Simulation summary

Crystal	Symmetry	Case	lab value	Method	Remark	Result
cerium vanadate	I4₁/amd, #141	-	-	optB86b-vdW	-	enthalpy of formation -3.1 eV atom⁻¹
filled skutterudite LaFe₄Sb₁₂	-	-	-	AM05	-	magnetic moment per atom 0.0 Bohr magnetons per atom
CaGeO3 perovskite	Pnma	-	CaGeO3 (P-1): formation enthalpy -1280 kJ/mol (298 K, thermochemical tables)	HSEsol	-	enthalpy of formation -2.4 eV atom⁻¹
K₃GdF₆	P2₁/c, #14	-	-	RPBE	-	volume 22 Å^3/atom
chalcopyrite cadmium germanium phosphide	-	structure relaxed at the r²SCAN level	electronic permittivity 9.85 (chalcopyrite)	HSE	on the structure from r²SCAN	high-frequency relative permittivity 9.86
potassium triniobate	Cmcm, #63	-	-	B3LYP	-	enthalpy of formation -2.9 eV atom⁻¹
LaRu₄Sb₁₂	Im3̄, #204	-	-	PBE+D3	-	C33 209 GPa; C44 40.8 GPa; C66 40.8 GPa
alpha-titanium silicon carbide	-	-	-	rVV10	-	C33 341 GPa; C44 146 GPa; C66 133 GPa
BaLa₂In₂Se₇	Pbam, #55	-	-	BLYP	-	lattice parameter a 12.613 angstrom; lattice parameter b 13.480 angstrom; cell parameter along the c axis 4.302 angstrom
Cr3C2	Pnma	-	-	vdW-DF-cx	-	magnetic moment per atom 0.0 Bohr magnetons per atom
α-niobium dioxide	I4₁/a, #88	-	formation enthalpy -2.751 eV/atom (298 K)	r2SCAN+D3	-	enthalpy of formation -2.8 eV atom⁻¹
kieserite-type FeSO₄·H₂O	-	-	-	HSE06+D3	D3 may have made this false; in its own antiferromagnetic order	magnetic moment per atom 0.0 Bohr magnetons per atom
BaMn₂Sb₂	I4/mmm, #139	-	Debye temperature 207 K (tetragonal ThCr2Si2-type, calorimetric, PPMS calorimetry)	AM05	-	longitudinal sound speed 3.34 km s⁻¹; shear wave velocity 1.85 km s⁻¹; Debye temp. 208 K
strontianite (strontium carbonate)	-	-	shear modulus 32 GPa (strontianite (aragonite type), single crystal, 298 K, aggregate from single-crystal stiffnesses, Brillouin spectroscopy)	PBE+D3	-	isotropic shear modulus 30.8 GPa; polycrystalline Young's modulus E 79.0 GPa; isotropic Poisson's ratio 0.284; C11 73.6 GPa; C12 31.7 GPa; C13 41.5 GPa
perovskite potassium magnesium fluoride	-	-	highest zone-centre phonon 498 cm⁻¹ (cubic perovskite, highest of three infrared-active f1u modes, infrared absorption)	GGA-PBEsol	without LO-TO splitting	ω_max(Γ) 461 cm⁻¹
α-dibismuth trimolybdenum dodecaoxide	-	-	-	LDA	-	enthalpy of formation -2.1 eV atom⁻¹